{"compound": "trigonal Mo1 Se6 Sn1 W1", "space_group": "P3m1, no. 156", "method": "r2SCAN+rVV10", "computed band gap [eV]": 0.00}
{"compound": "AsP3", "space_group": "Cm", "method": "HSE03", "remark": "doubtful: the step to a band edge, which was taken from another method's bands, may not hold here", "computed band gap [eV]": 0.45}
{"compound": "orthorhombic O3 Pb1 Sn1", "space_group": "Amm2, no. 38", "method": "PBE", "remark": "doubtful", "computed band gap [eV]": 0.98, "measured": "O3 Pb1 Sn1 (Fd-3m): band gap = 2.8 eV (powder, UV-vis diffuse reflectance)"}
{"compound": "trigonal Al5 In1 Sb6", "space_group": "P31m, no. 157", "method": "HSE06@PBE", "computed band gap [eV]": 1.33}